First-principles data

Formula, Symmetry, Case, Method, Remark, Result, observed
Ca2Pd4InSn, P-3m1, "(10-10) surface, 7.9 Å film", AM05, doubtful: it includes the strain energy of another functional's geometry, surface formation energy 1.2 J m-2, -
hexagonal ScAuAl, P-62c, "neutral Al_Sc, 36-atom supercell, elemental reference states", DFT (r2SCAN), doubtful: it includes the strain energy of another functional's geometry, formation enthalpy 1.5 eV, -
tetragonal VGeO4, I41md, -, hybrid DFT (HSE06), -, maximum site-projected spin moment 1.015 μ_B, -
orthorhombic LaCrSe3(010) surface, Pnma, 3.9 Å slab, hybrid DFT (HSE06), -, magnetic moment per atom 0.6 μ_B/atom, -
Heusler ZrNi2In, Fm-3m, -, DFT (r2SCAN), -, length of lattice vector a 6.272 angstrom; D_calc 8.707 g/cm^3; average distance from each atom to its closest neighbor 2.716 angstrom; closest atom–atom distance 2.716 angstrom, a = 6.288 Å
monoclinic AuO, C2/c, "neutral V_O, 32 atoms per supercell", hybrid DFT (HSE06), "doubtful: the average over energy may be far from the value at the Fermi level itself, and can even change the other way", density of states N(E) averaged over approximately EF ± 0.4 eV 0.086 states/eV per atom, -
tetragonal TaCu2Zn3(110) surface, P4/mmm, 4.0 Å slab, DFT (LDA), doubtful, density of states N(E) averaged over approximately EF ± 0.2 eV 0.447 states/eV per atom, -
Li2HfZr3N6, Cm, -, SCAN, doubtful: it includes the strain energy of another functional's geometry, heat of formation -1.7 eV per atom, -
monoclinic NbW2Mo8(100) surface, C2/m, 11.2 Å slab, WC, -, electron work function 3.6 eV, -
tetragonal CaHfIr(100) surface, P4/nmm, 4.5 Å slab, r2SCAN+SOC, doubtful: it includes the strain energy of another functional's geometry, surface formation energy 1.1 J m-2, -
PtPd6Ag2, C2/m, "(100) surface, 12.4 Å film", DFT (r2SCAN), -, electron work function 4.7 eV, -
Sc2HfP2, P4/mbm, -, DFT (r2SCAN), -, length of lattice vector a 7.003 angstrom; lattice parameter c 3.636 angstrom, -
FeCo7, P-6m2, -, DFT (r2SCAN), -, length of lattice vector a 2.471 angstrom; lattice parameter c 16.36 angstrom, -
CoNi3Cu2, P4mm, "(110) surface, 5.2 Å film", r2SCAN+rVV10, -, electron work function 4.7 eV, -
monoclinic PbSn4Se5(100) surface, C2/m, 6.1 Å slab, MACE-MPA-0 (machine-learned potential), "doubtful: the cells may differ in a second way, such as a distortion that only some of them made, so their differences needn't come from the stated change", surface formation energy 0.3 J m-2, -
trigonal Hf2ZrTiN4, P3m1, -, rev-vdW-DF2, -, density of states N(E) averaged over approximately EF ± 0.4 eV 0.289 states/eV per atom, -
rhombohedral Zr3TaTe8, R-3m, "2D slab, 1 ML", HSE06+D3(BJ), doubtful: it includes the strain energy of another functional's geometry, heat of formation -0.6 eV per atom, -
Hf2PtS3Se3, -, "neutral V_S (site 2 of 3) in a sheet, 27 atoms per supercell", DFT (PBEsol), -, electron affinity χ 5.4 eV, -
hexagonal La3MnGa3Ge2(10-10) surface, P-62m, 6.2 Å slab, DFT (PBEsol), not the ground state, electron work function 3.0 eV, -
tetragonal Be4Cd11GaSe16, I-42m, -, DFT (r2SCAN), -, length of lattice vector a 11.75 angstrom; lattice parameter c 11.79 angstrom, -
trigonal In2Al2P3As(11-20) surface, P3m1, 10.1 Å slab, hybrid DFT (HSE06), -, electron affinity χ 3.6 eV, -
Te2As2Se, R-3m, "sheet, 3 layers", HSE06+D3, -, valence band maximum below the vacuum level 5.0 eV, -
monoclinic RhAs2, P21/c, -, DFT (PBEsol), -, closest atom–atom distance 2.419 angstrom, -
tetragonal KTlCl2, P4/mmm, "neutral Cu_i, 32-atom supercell, elemental reference states", DFT (r2SCAN), -, formation enthalpy 2.6 eV, -
Cd3ZnS4, R3m, -, hybrid DFT (HSE06), -, computed largest spacing between adjacent energy levels near the Fermi level 2.255 eV; computed highest occupied to lowest unoccupied eigenvalue gap 2.255 eV, -
Hf4Bi2SbAs, P-3m1, "P substituting for As, 1 in 4", DFT (PBEsol), -, density of states N(E) averaged over approximately EF ± 0.4 eV 0.316 states/eV per atom, -
cubic Mg2VO4, Fd-3m, -, hybrid DFT (HSE06), doubtful: this method may have relaxed the cell to another structure than the given one, density of states N(E) averaged over approximately EF ± 0.4 eV 0.000 states/eV per atom, -
tetragonal Pt5AlSn, P4/mmm, "neutral V_Al, 28-atom supercell, elemental reference states", WC, doubtful: it includes the strain energy of another functional's geometry, formation enthalpy 4.5 eV, -
orthorhombic BaCaAl4Se4Te4, C222, -, hybrid DFT (HSE06), -, heat of formation -1.2 eV per atom, -
Fe4CoAl2, R-3m, -, DFT (PBEsol), -, bulk modulus 179 GPa, -
tetragonal V5Sb4, I4/m, "Mo_V (12-fold site), 1 of 15 replaced", hybrid DFT (HSE06), -, density of states N(E) averaged over approximately EF ± 0.4 eV 0.452 states/eV per atom, -
TiCoSi4, R-3m, -, SevenNet-l3i5 (machine-learned potential), -, bulk modulus 121 GPa, -